crystal & symmetry & system & method & result & measured \\
\hline
monoclinic lithium dichromate & C2/c, monoclinic & - & r2SCAN & formation energy -1.98 eV/atom & - \\
orthorhombic GaBiO3 & Pnma, orthorhombic & ISPIN = 1 & r2SCAN+U & volume 11.7 Å³/atom & - \\
monoclinic perovskite bismuth scandate & - & - & r2SCAN+rVV10 & density 7.40 g/cm³; energy above competing phases 19 meV/atom; cohesive energy 5.67 eV/atom & - \\
LiBa2GaS4 & P21/m & - & r2SCAN+rVV10 & net magnetic moment 0.00 μB/atom & - \\
hexagonal perovskite Ta4Ba5O15 & - & - & DD-r2SCANH with spin-orbit coupling & theoretical band gap 5.37 eV & band gap = 4.5 eV (powder, diffuse reflectance) \\
Gd2S3-type yttria & - & - & r2SCAN & density 5.86 g/cm³; energy above competing phases 101 meV/atom; cohesive energy 7.12 eV/atom & Y2O3 (Ia-3): density = 5.045 g/cm³ (single crystal, 295 K), cohesive energy = 6.92 eV per atom \\
orthorhombic Co4Nb3B7 & Cmcm, orthorhombic & - & r2SCAN+rVV10 & formation energy -0.58 eV/atom & - \\
Cu6ZnSi & P-6m2 & (20-21) surface & r2SCAN & surface energy 1.46 J/m2 & - \\
spinel MgY2Se4 & - & - & HSE06 & theoretical least direct gap 2.18 eV & - \\
tetragonal GaV8(100) slab & I4/mmm, tetragonal & - & r2SCAN & surface energy 2.35 J/m2 & - \\
rhombohedral Ag2GeTeO6 & R3, rhombohedral & - & HSE06 & theoretical least direct gap 2.02 eV; theoretical band gap with spin-orbit coupling 1.97 eV & - \\
Sc4Mn4Si7 & I4/mmm & - & r2SCAN & shear modulus 86.6 GPa; Young's modulus 204 GPa & - \\
alpha-strontium cyanamide & Pnma, orthorhombic & - & r2SCAN & shear modulus 17 GPa; Young's modulus 47 GPa & - \\
rhombohedral magnesium fluorosilicate & R-3, rhombohedral & - & HSE06 & theoretical band gap 10.41 eV & - \\
tetragonal Mo2La4O11 & P42/n, tetragonal & - & r2SCAN+U & shear modulus 59 GPa; Young's modulus 154 GPa & - \\
tetragonal SnMnTl2Te4 & I-42m, tetragonal & - & r2SCAN+rVV10 & bulk modulus 27 GPa & - \\